Calculated properties

NiAl2 (space group Immm), biaxial ε∥ = -2.4%, (001) plane by PBEsol => V/N 13.0 Å^3/atom
GeVCSn (space group R3m), under 2 GPa by LDA => V/N 16.6 Å^3/atom
Hf3Zr2N5 (space group Immm) by PBEsol => V/N 11.5 Å^3/atom
Al2PN (space group P-4m2) by PBEsol => V/N 14.8 Å^3/atom
MgCdSe2 (space group P3m1), ordered, space group P3m1, 25% unlike pairs by PBE => calculated density 4.314 g/cc, mean NN distance 2.626 Å, unit-cell parameter a 4.319 Å, unit-cell parameter c 28.08 Å
NbW3S8 (space group Pmm2), biaxial ε∥ = +0.5%, (010) plane by PBE+D3(BJ) => unit-cell parameter a 3.205 Å, b-axis length 11.96 Å, unit-cell parameter c 5.560 Å, calculated density 7.018 g/cc, mean NN distance 2.416 Å, smallest first-neighbour distance of sulfur 2.406 Å
tetragonal PbTiO3 by PBE (remark: doubtful: it includes the strain energy of another functional's geometry) => relative total energy (Pm-3m phase taken as zero) -36.39 meV per atom
RuCu4 (space group R-3m) by PBEsol => near-Fermi-level density of states (DOS, window half-width ≈ 0.2 eV) 0.670 states/eV per atom
In2PAs (space group I-42d), uniaxial [001] strain of +0.5% by LDA => V/N 26.3 Å^3/atom
MoTe2, sheet by revPBE (remark: doubtful) => near-Fermi-level density of states (DOS, window half-width ≈ 0.2 eV) 0.209 states/eV per atom
zinc-blende CdTe (space group F-43m) by PBE+D3(BJ) (remark: without LO-TO splitting) => maximum zone-center phonon frequency (no LO-TO splitting) 142 1/cm; vs measured: highest zone-centre phonon 141 cm⁻¹ (Raman scattering)
Fe4InAlB4 (space group Cmmm) by PBEsol (remark: not the ground state) => formation enthalpy -0.29 eV per atom
Tl4NiF7 (space group F-43m) by PBE+U => magnetization M 0.08 Bohr magnetons per atom
Lu2BiAlO6 (space group I4/m) by PBE => calculated smallest valence-to-conduction band gap at the same k-point 2.019 eV
InPbO2 (space group P4/mmm) by PBEsol => near-Fermi-level density of states (DOS, window half-width ≈ 0.2 eV) 0.310 states/eV per atom, ⟨vF⟩ 5.024 10⁵ m/s
SnBiSbTe4, 2D slab by PBEsol => conduction band minimum below the vacuum level 4.37 eV
Tl2Ga2SSe3 (space group P3m1) by PBE+D3(BJ) => calculated density 6.372 g/cc, mean NN distance 2.572 Å, unit-cell parameter a 3.904 Å, unit-cell parameter c 16.14 Å, average Tl-site bond length (4 nearest neighbors) 2.648 Å
hexagonal YAlO3 (space group P6_3/mmc), biaxial ε∥ = +3%, (11-20) plane by vdW-DF-C09 => V/N 12.2 Å^3/atom; vs measured: unstrained YAlO3 (P63/mmc): volume 12.34 Å³/atom (diffraction)
rock-salt SiC (space group Fm-3m) by LDA => near-Fermi-level density of states (DOS, window half-width ≈ 0.2 eV) 0.137 states/eV per atom
BaSrFeBiO6 (space group F-43m), under 4 GPa by optB86b-vdW (remark: not the ground state; doubtful) => near-Fermi-level density of states (DOS, window half-width ≈ 0.2 eV) 0.221 states/eV per atom, spin polarisation in the vicinity of the Fermi level -81.49 %
SbTe (space group P6_3/mmc), initial structure: NiAs type by PBE (remark: doubtful: it includes the strain energy of another functional's geometry) => relative total energy (P-3m1 phase taken as zero) 205.2 meV per atom
In4Ga4SSe7 (space group P3m1), -0.75% biaxial strain in the (0001) plane by SevenNet-l3i5+D3(BJ) (machine-learned potential) => V/N 26.6 Å^3/atom
NaCuAs (space group P6_3/mmc) by PBE (remark: without LO-TO splitting) => maximum zone-center phonon frequency (no LO-TO splitting) 253 1/cm
Al4As3Sb (space group Pmm2) by PBEsol => electron effective mass m* 0.20 m_e